Crystal	Symmetry	Case	experiment	Functional	Remark	Magnetic moment [μB/atom]
FePb2TaSe6	Fm-3m	-	-	DFT-r2SCAN	-	0.49
CaCoNiP2	I-4m2	-	-	DFT-PBE	-	0.15
Cr5Te8	C2/m	-1% isotropic strain within the (001) plane	unstrained CrTe1.6 (alloy, C2/m): saturation moment per atom 0.9231 μB (saturation magnetization)	DFT-PBE	-	0.65
Cs4GaVAs4	I222	-2.4% biaxial strain in the (010) plane	-	DFT (LDA)	-	0.00
TiCo2Pd	P4mm	-	-	DFT-PBE	-	0.88
MgCu3O4	P-43m	8 GPa	-	DFT (LDA)	-	0.00
BaSr2Mn2O5	Immm	-	-	PBE+U	-	0.91
SbVCl4I4	Pmmm	sheared by +4.5% between the [100] and [001] axes	-	DFT (LDA)	-	0.08
AgDyS2	R-3m	-	-	DFT (LDA)	-	1.25
hcp Ni	P6_3/mmc	4.5 GPa	Ni (Fm-3m) at ambient pressure: saturation moment per atom 0.6 μB (bulk value)	LDA (VWN)	-	0.59
B8 FeO	P6_3/mmc	+4.5% [11-20] uniaxial strain, lateral dimensions fixed	-	DFT (LDA)	-	0.00
RbMn2F6	Imma	-	-	DFT-r2SCAN	-	1.00
NiO	P4/mmm	using the SnO cell parameters	-	DFT-r2SCAN	-	0.69
Co2AuIn2	P3m1	-	-	DFT-PBEsol	doubtful	0.38
RbCoFeF6	C2/m	-	-	DFT-r2SCAN	-	0.33
Fe3Ni2	Fmmm	(001)-plane biaxial strain: +1%, cell clamped out of plane	unstrained Fe0.6Ni0.4 (alloy, Fm-3m): saturation moment per atom 1.82 μB	DFT-PBEsol	-	1.69
TaReSe3Te	P3m1	6 GPa	-	DFT (LDA)	-	0.00
MgCoO2	P3m1	-	-	DFT (LDA)	not the ground state	0.75
Mn2AuPdNi4	Pmmm	-	-	DFT (LDA)	-	1.15
TaNbRu5Co	Pmm2	-	-	DFT-PBE	-	0.03
CoCu	Pmm2	+0.75% biaxial strain in the (001) plane	-	DFT-PBEsol	-	0.79
CrSb2	Pnn2	-	CrSb2 (I4/mcm): saturation moment per atom 0.4 μB (saturation moment)	WC	-	0.00
μ-Mo6Co7	-	-0.8% isotropic strain within the (0001) plane	-	DFT-PBEsol	-	0.12
Lu5NiPb3	P63/mcm	-	-	DFT-PBE	-	0.00